Calculated properties

Calculations on Rh (space group Fm-3m) with OFR2 yield a P-wave velocity of 6.40 km/s, a transverse acoustic velocity of 3.65 km/s and a Debye temperature θ$_{D}$ of 504 K. Experimentally, it has a longitudinal speed of sound of 6 km/s (polycrystal), a transverse speed of sound of 3465 m/s (polycrystal, 293 K) and a Debye temperature of 480 K (low-temperature value).
Calculations on CuAl2-type Zr$_{2}$Ni with optB86b-vdW yield a P-wave velocity of 4.60 km/s, a transverse acoustic velocity of 1.73 km/s and a Debye temperature θ$_{D}$ of 219 K. In experiments on it, the longitudinal speed of sound is 4.3 km/s (tetragonal CuAl2-type, 300 K, ultrasonic sound velocity), the transverse speed of sound is 1.801 km/s (tetragonal CuAl2-type, 300 K, ultrasonic sound velocity) and the Debye temperature is 221 K (calorimetric, ac calorimetry).
Calculations on LaCoGe$_{3}$ (space group No. 107) with revPBE yield a P-wave velocity of 4.71 km/s, a transverse acoustic velocity of 2.69 km/s and a Debye temperature θ$_{D}$ of 332 K.
With BLYP, we obtain for YbB6 (space group Pm-3m) a P-wave velocity of 6.83 km/s, a transverse acoustic velocity of 3.88 km/s and a Debye temperature θ$_{D}$ of 546 K. Experimentally, YbB6 (Pm-3m) has a Debye temperature of 265 K (298 K, from elastic constants, derived from measured elastic constants).
Calculations on chalcopyrite cadmium tin phosphide with BLYP yield a P-wave velocity of 4.37 km/s, a transverse acoustic velocity of 2.51 km/s and a Debye temperature θ$_{D}$ of 271 K. Experimentally, it has a Debye temperature of 264 K (chalcopyrite).
Calculations on Ba2YCu3O7 (space group Pmmm) with r2SCAN+U yield a P-wave velocity of 5.69 km/s, a transverse acoustic velocity of 3.17 km/s and a Debye temperature θ$_{D}$ of 437 K. Experiment gives it a longitudinal speed of sound of 4.2 km/s (ceramic, 300 K), a transverse speed of sound of 2.6 km/s (ceramic, 300 K) and a Debye temperature of 410 K (Y-123, calorimetric, from C/T fit for T^2 = 40-100 K2, low-temperature specific heat).
With PBE, we obtain for Cr3Ir (space group Pm-3n) a P-wave velocity of 5.63 km/s, a transverse acoustic velocity of 3.06 km/s and a Debye temperature θ$_{D}$ of 433 K. In experiments on it, the Debye temperature is 449 K (calorimetric, specific heat).
Calculations on zinc-blende GaP (space group F-43m) with PBE+D3 yield a P-wave velocity of 6.10 km/s, a transverse acoustic velocity of 3.58 km/s and a Debye temperature θ$_{D}$ of 430 K. In the lab, it shows a longitudinal speed of sound of 6.32 km/s (298 K), a transverse speed of sound of 3.75 km/s and a Debye temperature of 446 K (sphalerite).
Calculations on α-potassium lutetium tungstate with BEEF-vdW yield a P-wave velocity of 3.87 km/s, a transverse acoustic velocity of 1.69 km/s and a Debye temperature θ$_{D}$ of 215 K. Measurements on it find a Debye temperature of 303 K (calorimetric, T^3 term of the low-temperature heat capacity).
Calculations on rock-salt silver chloride (space group No. 225) with r2SCAN+rVV10 yield a P-wave velocity of 3.42 km/s, a transverse acoustic velocity of 1.22 km/s and a Debye temperature θ$_{D}$ of 143 K. In experiments on it, the longitudinal speed of sound is 3.132 km/s (rock salt, 293 K, Hill average of single-crystal constants, ultrasonic pulse), the transverse speed of sound is 1.206 km/s (rock salt, 300 K, Hill average of single-crystal constants, ultrasonic pulse) and the Debye temperature is 183 K (298 K, calorimetric, fitted to room-temperature data).
With SCAN, we obtain for barium manganese arsenide (space group No. 139) a P-wave velocity of 4.00 km/s, a transverse acoustic velocity of 2.31 km/s and a Debye temperature θ$_{D}$ of 267 K. When it is measured, the Debye temperature is 246 K (tetragonal ThCr2Si2-type, calorimetric, low-temperature heat capacity).
Calculations on zinc-blende GaSb (space group F-43m) with optB86b-vdW yield a P-wave velocity of 4.00 km/s, a transverse acoustic velocity of 2.32 km/s and a Debye temperature θ$_{D}$ of 247 K. As measured, it has a longitudinal speed of sound of 4.26 km/s (298 K), a transverse speed of sound of 2.52 km/s and a Debye temperature of 266 K (referred to 0 K).
With r2SCAN+rVV10, we obtain for PbTaSe$_{2}$ (space group No. 187) a P-wave velocity of 3.26 km/s, a transverse acoustic velocity of 1.56 km/s and a Debye temperature θ$_{D}$ of 155 K. Experimentally, PbTaSe2 (P-6m2) has a Debye temperature of 145 K (single crystal, calorimetric, low-temperature heat capacity).
Calculations on rock-salt potassium bromide with BEEF-vdW yield a P-wave velocity of 3.12 km/s, a transverse acoustic velocity of 1.78 km/s and a Debye temperature θ$_{D}$ of 170 K. As measured, KBr (Fm-3m) has a longitudinal speed of sound of 3.075 km/s (isotropic speed), a transverse speed of sound of 1.696 km/s (rock salt, single crystal, 300 K, Hill average of single-crystal constants, ultrasonic pulse) and a Debye temperature of 174 K (calorimetric, limit T to 0 K).
Calculations on B1 calcium oxide with r2SCAN yield a P-wave velocity of 8.19 km/s, a transverse acoustic velocity of 4.93 km/s and a Debye temperature θ$_{D}$ of 677 K. Measurements on it find a longitudinal speed of sound of 8.211 km/s (rock salt, single crystal, 298 K, Hill average from single-crystal constants, ultrasonic pulse), a transverse speed of sound of 4.88 km/s (rock salt, polycrystal) and a Debye temperature of 674.9 K (rock salt, single crystal, 298 K, from elastic constants, Hill average from single-crystal constants).
With LDA, we obtain for CrB-type NbB (space group Cmcm) a P-wave velocity of 8.60 km/s, a transverse acoustic velocity of 5.26 km/s and a Debye temperature θ$_{D}$ of 776 K. Experiment gives it a Debye temperature of 566 K (0 K).
Calculations on rock-salt sodium chloride with vdW-DF2 yield a P-wave velocity of 4.76 km/s, a transverse acoustic velocity of 2.75 km/s and a Debye temperature θ$_{D}$ of 318 K. In experiments on NaCl (Fm-3m), the longitudinal speed of sound is 4.55 km/s (halite, isotropic polycrystal average), the transverse speed of sound is 2.58 km/s (halite) and the Debye temperature is 321 K (0 K).
With vdW-DF3-opt2, we obtain for LaIn$_{3}$ (space group No. 221) a P-wave velocity of 3.52 km/s, a transverse acoustic velocity of 1.96 km/s and a Debye temperature θ$_{D}$ of 217 K. Measurements on it find a Debye temperature of 170 K (AuCu3 type, calorimetric, specific heat).
With RPBE, we obtain for C15 ZrZn2 (space group Fd-3m) a P-wave velocity of 4.98 km/s, a transverse acoustic velocity of 2.90 km/s and a Debye temperature θ$_{D}$ of 370 K. In the lab, ZrZn2 (Fd-3m) shows a Debye temperature of 327 K (cubic Laves phase, MgCu2 type, polycrystal, calorimetric, at 0 K, zero field).
Calculations on O3-LiVO$_{2}$ with r2SCAN yield a P-wave velocity of 7.59 km/s, a transverse acoustic velocity of 4.48 km/s and a Debye temperature θ$_{D}$ of 709 K.
With optB86b-vdW, we obtain for Li$_{2}$Pd$_{3}$B (space group No. 212) a P-wave velocity of 4.77 km/s, a transverse acoustic velocity of 2.08 km/s and a Debye temperature θ$_{D}$ of 294 K. As measured, Li2Pd3B (P4332) has a Debye temperature of 228 K (from the heat capacity).
Calculations on Laves phase CsBi2 (space group Fd-3m) with revPBE+D3 yield a P-wave velocity of 2.38 km/s, a transverse acoustic velocity of 1.24 km/s and a Debye temperature θ$_{D}$ of 123 K. When it is measured, the Debye temperature is 123 K (single crystal, calorimetric, low-temperature specific heat).
With PBE, we obtain for divanadium carbide (space group No. 60) a P-wave velocity of 8.38 km/s, a transverse acoustic velocity of 4.57 km/s and a Debye temperature θ$_{D}$ of 683 K. In the lab, VC0.5 (alloy, orthorhombic, Pbcn) shows a Debye temperature of 490 K (calorimetric).
Calculations on full-Heusler LiPd$_{2}$Ge with vdW-DF-cx yield a P-wave velocity of 4.50 km/s, a transverse acoustic velocity of 1.91 km/s and a Debye temperature θ$_{D}$ of 250 K. Experimentally, LiPd2Ge (Fm-3m) has a Debye temperature of 244 K (from the heat capacity's T³ term, on a polycrystal).
With OFR2, we obtain for L10 TiRh a P-wave velocity of 5.74 km/s, a transverse acoustic velocity of 2.52 km/s and a Debye temperature θ$_{D}$ of 347 K. In the lab, TiRh (phase not stated) shows a Debye temperature of 383 K (calorimetric).
Calculations on ytterbium (space group No. 225) with OFR2 yield a P-wave velocity of 2.14 km/s, a transverse acoustic velocity of 1.22 km/s and a Debye temperature θ$_{D}$ of 113 K. Experiment gives Yb (fcc, Fm-3m) a longitudinal speed of sound of 1820 m/s. Experiment gives Yb (phase not stated) a Debye temperature of 120 K (calorimetric, low-temperature limit).
Calculations on Heusler Pd$_{2}$HfAl (space group No. 225) with r2SCAN+D4 yield a P-wave velocity of 4.36 km/s, a transverse acoustic velocity of 1.48 km/s and a Debye temperature θ$_{D}$ of 198 K. Experiment gives Pd2HfAl (Fm-3m) a Debye temperature of 177 K (cubic Heusler, calorimetric, heat capacity).
With BEEF-vdW, we obtain for pyrite-type cobalt diselenide a P-wave velocity of 4.71 km/s, a transverse acoustic velocity of 2.79 km/s and a Debye temperature θ$_{D}$ of 356 K. In experiments on CoSe2 (Pa-3), the Debye temperature is 345 K (calorimetric, low-temperature specific heat).
With PBE+D3, we obtain for MnGa$_{4}$ (space group No. 229) a P-wave velocity of 5.42 km/s, a transverse acoustic velocity of 3.28 km/s and a Debye temperature θ$_{D}$ of 419 K. Measurements on MnGa4 (Im-3m) find a Debye temperature of 389 K (cubic PtHg4 type, calorimetric, relaxation calorimetry).
Calculations on Tl-2212 (Tl-2212) with rev-vdW-DF2 yield a P-wave velocity of 4.59 km/s, a transverse acoustic velocity of 2.55 km/s and a Debye temperature θ$_{D}$ of 343 K. As measured, it has a Debye temperature of 254 K (Tl-2212, polycrystal, calorimetric, low-temperature limit, low-temperature specific heat).
Calculations on Ni$_{2}$ZrSn (space group No. 225) with PBE+D3 yield a P-wave velocity of 5.08 km/s, a transverse acoustic velocity of 2.44 km/s and a Debye temperature θ$_{D}$ of 325 K. In the lab, it shows a Debye temperature of 318 K (calorimetric, low-temperature specific heat).
With BLYP, we obtain for LuNiSi$_{3}$ (space group No. 65) a P-wave velocity of 5.56 km/s, a transverse acoustic velocity of 3.24 km/s and a Debye temperature θ$_{D}$ of 417 K.